Computed values

Task: estimate the r2SCAN+rVV10 result for Sn2PoS6 [P-31m, no. 162].
Answer: electron effective mass m* 0.64 m0

Q: What does r2SCAN+rVV10 give for Rb7K5O6 [Amm2, no. 38]?
A: The minimum K–O interatomic distance is 2.59 Å and the minimum Rb–O interatomic distance is 2.64 Å.

Task: estimate the r2SCAN+rVV10 result for EuAtBr [Pnma, no. 62].
Answer: calculated minimum direct band gap 1.14 eV and calculated fundamental gap including spin–orbit effects 0.86 eV

Q: What does r2SCAN give for CaB4Se7 [Pmn21, no. 31]?
A: The density of states effective mass for electrons is 1.6 m0, the effective density of states at the conduction band edge at room temperature is 4.9e+19 per cm³, the CB1–CB2 separation is 0.10 eV, the mh* is 1.5 m0, the mdh* is 3.1 m0 and the effective DOS Nv (T = 300 K) is 1.4e+20 per cm³.

Q: What does r2SCAN give for Mn5Al [C2/m, no. 12]?
A: The stiffness coefficient c44 is 72.7 GPa, the stiffness coefficient c55 is 83.6 GPa, the stiffness coefficient c66 is 50.0 GPa, the stiffness coefficient c15 is 9.6 GPa, the stiffness coefficient c25 is 13.3 GPa and the stiffness coefficient c35 is -36.7 GPa.

Q: What does r2SCAN give for RhPt4In [C2/m, no. 12]?
A: The average atomic basin volume of rhodium from Bader analysis is 14.4 Å³, the average atomic basin volume of platinum from Bader analysis is 16.7 Å³ and the average atomic basin volume of indium from Bader analysis is 12.7 Å³.

Task: estimate the r2SCAN+U+rVV10 result for VO(SO4)·6H2O [P-1, no. 2].
Answer: depth of the opposite-spin VBM below the overall VBM 1.28 eV and CBM offset between the two spin channels 0.75 eV

Task: estimate the r2SCAN+U result for BiCr2SbO8 [Cmmm].
Answer: total magnetic moment per atom 0.00 μ_B/atom

Q: What does r2SCAN give for RhPd6Pt [P4/mmm, no. 123]?
A: The total magnetic moment per atom is 0.49 μ_B/atom.

Task: estimate the r2SCAN result for HfCuGe [P63/mmc].
Answer: reflectance (λ = 450 nm) 47 %, reflectance (λ = 550 nm) 51 %, reflectance (λ = 633 nm) 57 % and reflectance (λ = 650 nm) 58 %

Task: estimate the HSE06 result for Sr2CoIrO6 [P-1, no. 2].
Answer: calculated minimum direct band gap 1.43 eV

Task: estimate the r2SCAN result for AgReO4 [Pmn21, no. 31].
Answer: average volume per atom 15.6 Å³ per atom
Measurements on AgReO4 (I41/a) find a volume of 14.18 Å³/atom (297 K, diffraction).

Task: estimate the r2SCAN result for RaCuTe2O7 [Ama2, no. 40].
Answer: energy above the convex hull 0.0 meV atom⁻¹, cohesive energy Ec 4.22 eV atom⁻¹, mass density 6.82 g/cm^3 and energy of formation including the spin-orbit interaction -1.497 eV atom⁻¹

Q: What does r2SCAN give for Ba2CuGa [P21/m]?
A: The mean Bader charge on barium atoms is 1.03 e, the mean Bader charge on copper atoms is -0.91 e and the mean Bader charge on gallium atoms is -1.14 e.

Q: What does HSE06 give for Li2Sc2PaSe6 [C2/m]?
A: The calculated minimum direct band gap is 1.66 eV.

Task: estimate the r2SCAN result for Sr2PtCuIn4 [Amm2].
Answer: stiffness coefficient c44 26.7 GPa, stiffness coefficient c55 25.7 GPa and stiffness coefficient c66 51.7 GPa

Task: estimate the r2SCAN result for BaMg2In2 [I4/mmm, no. 139].
Answer: reflectance (λ = 450 nm) 43 %, reflectance (λ = 550 nm) 57 %, reflectance (λ = 633 nm) 61 % and reflectance (λ = 650 nm) 61 %

Task: estimate the r2SCAN result for SrPdPtAl5 [Imm2, no. 44].
Answer: electronic density of states at the Fermi level N(EF) 0.29 per eV per atom

Q: What does r2SCAN give for Hg2CdO2(SO4) [P-1]?
A: The modulus of rigidity (G) is 17.4 GPa, the Young's modulus E is 47.9 GPa, the Poisson ratio is 0.38, the mass density is 7.21 g/cm^3, the hydrostatic bulk modulus is 56.1 GPa and the Ranganathan–Ostoja-Starzewski anisotropy index is 3.3.

Q: What does r2SCAN give for Dy2OsB6 [Pbam, no. 55]?
A: The electronic density of states at the Fermi level N(EF) is 0.068 per eV per atom.

Task: estimate the r2SCAN result for Sr2AlSi2 [C2/m, no. 12].
Answer: average volume per atom 26.2 Å³ per atom

Task: estimate the r2SCAN result for Pd9Te4 [P21/c, no. 14].
Answer: average atomic basin volume of palladium from Bader analysis 16.9 Å³ and average atomic basin volume of tellurium from Bader analysis 21.3 Å³

Q: What does r2SCAN+rVV10 give for Rb2LiInAs2 [Ibam, no. 72]?
A: The mean Bader charge on rubidium atoms is 0.73 e, the mean Bader charge on lithium atoms is 0.87 e, the mean Bader charge on indium atoms is 0.65 e and the mean Bader charge on arsenic atoms is -1.49 e.

Q: What does r2SCAN+U give for Cu2Mn(PO4)2 [P1, no. 1]?
A: The average volume per atom is 11.4 Å³ per atom.